How well do first-principles methods describe NiAs-type PtSn (P63/mmc)?

### Superconducting temperature
| source | value | notes |
|---|---|---|
| DFT (r2SCAN) | 0 K | calculated |
| Eliashberg theory (on r²SCAN's linear response, with PBEsol's spin-orbit correction), by isotropic Eliashberg theory | 0 K | calculated |
| PBEsol+SOC | 0 K | calculated |
| lab | 0.37 K | B8_1 |

### Band gap
| source | value | notes |
|---|---|---|
| AM05 | 0.00 eV | calculated |
| DFT (PBE) | 0.00 eV | calculated |
| MS2 | 0.00 eV | calculated |
| r²SCAN+SOC | 0.00 eV | calculated |
| TM | 0.00 eV | calculated |
| DFT (PBEsol) | 0.00 eV | calculated |
| DFT (r2SCAN) | 0.00 eV | calculated |
| HISS+SOC | 0.00 eV | calculated |
| SG4 | 0.00 eV | calculated |
| PW91 | 0.00 eV | calculated |
| HSEsol+SOC | 0.00 eV | calculated |
| mBEEF | 0.00 eV | calculated |
| DFT (LDA) | 0.00 eV | calculated |
| hybrid DFT (HSE06) | 0.00 eV | calculated |
| lab | 0 eV | B8_1, a metal, no gap |

### Melting point
| source | value | notes |
|---|---|---|
| PET-MAD, by thermodynamic integration, by a universal potential | 1486 K | calculated |
| DFT (PBEsol) | 1405 K | calculated |
| lab | 1300 °C, or 1573 K | - |
| lab | 1281 °C, or 1554 K | thermal analysis |
| lab | 1280 °C, or 1553 K | - |
| lab | 1549 K | polycrystal, differential thermal analysis |

### Volume
| source | value | notes |
|---|---|---|
| revPBE | 21.11 Å³/atom | calculated |
| mBEEF | 19.73 Å³/atom | calculated |
| DFT (PBEsol) | 20.03 Å³/atom | calculated |
| vdW-DF2 | 23.32 Å³/atom | calculated |
| HSE06+D3 | 19.35 Å³/atom | calculated |
| hybrid DFT (HSE06) | 20.16 Å³/atom | calculated |
| HSEsol+SOC | 19.64 Å³/atom | calculated |
| DFT (r2SCAN) | 20.3 Å³/atom | calculated |
| DFT (PBE) | 20.89 Å³/atom | calculated |
| MACE-MPA-0 (machine-learned potential) | 20.93 Å³/atom | calculated |
| PET-MAD-S 1.6 (machine-learned potential) | 20.26 Å³/atom | calculated |
| optB88-vdW | 20.91 Å³/atom | calculated |
| PW91 | 21.06 Å³/atom | calculated |
| PBE0 | 20.15 Å³/atom | calculated |
| lab | 19.81 Å³/atom | diffraction |
| lab | 19.78 Å³/atom | diffraction |
| lab | 19.91 Å³/atom | diffraction |

### Lattice constant c
| source | value | notes |
|---|---|---|
| revPBE+D3 | 5.45 Å | calculated |
| RPBE | 5.543 Å | calculated |
| revPBE | 5.534 Å | calculated |
| AM05 | 5.429 Å | calculated |
| DFT (PBE) | 5.511 Å | calculated |
| DFT (LDA) | 5.405 Å | calculated |
| DFT (r2SCAN) | 5.478 Å | calculated |
| HSEsol | 5.427 Å | calculated |
| PBE0 | 5.472 Å | calculated |
| DFT (PBEsol) | 5.441 Å | calculated |
| r²SCAN+rVV10 | 5.458 Å | calculated |
| hybrid DFT (HSE06) | 5.47 Å | calculated |
| BEEF-vdW | 5.563 Å | calculated |
| BLYP | 5.622 Å | calculated |
| lab | 5.42 Å | NiAs type |
| lab | 5.439 Å | NiAs type (B8), X-ray diffraction |

### Lattice constant a
| source | value | notes |
|---|---|---|
| DFT (PBE) | 4.184 Å | calculated |
| PBE+D3 | 4.131 Å | calculated |
| HSEsol | 4.091 Å | calculated |
| hybrid DFT (HSE06) | 4.122 Å | calculated |
| DFT (PBEsol) | 4.124 Å | calculated |
| vdW-DF3-opt2 | 4.152 Å | calculated |
| optB86b-vdW | 4.15 Å | calculated |
| DFT (LDA) | 4.092 Å | calculated |
| optB88-vdW | 4.181 Å | calculated |
| PBE0 | 4.124 Å | calculated |
| r²SCAN0 | 4.1 Å | calculated |
| MS2 | 4.153 Å | calculated |
| revPBE | 4.206 Å | calculated |
| DFT (r2SCAN) | 4.139 Å | calculated |
| lab | 4.11 Å | NiAs type |
| lab | 4.111 Å | NiAs type (B8), X-ray diffraction |
| lab | 4.1 Å | NiAs type, composition may deviate from nominal |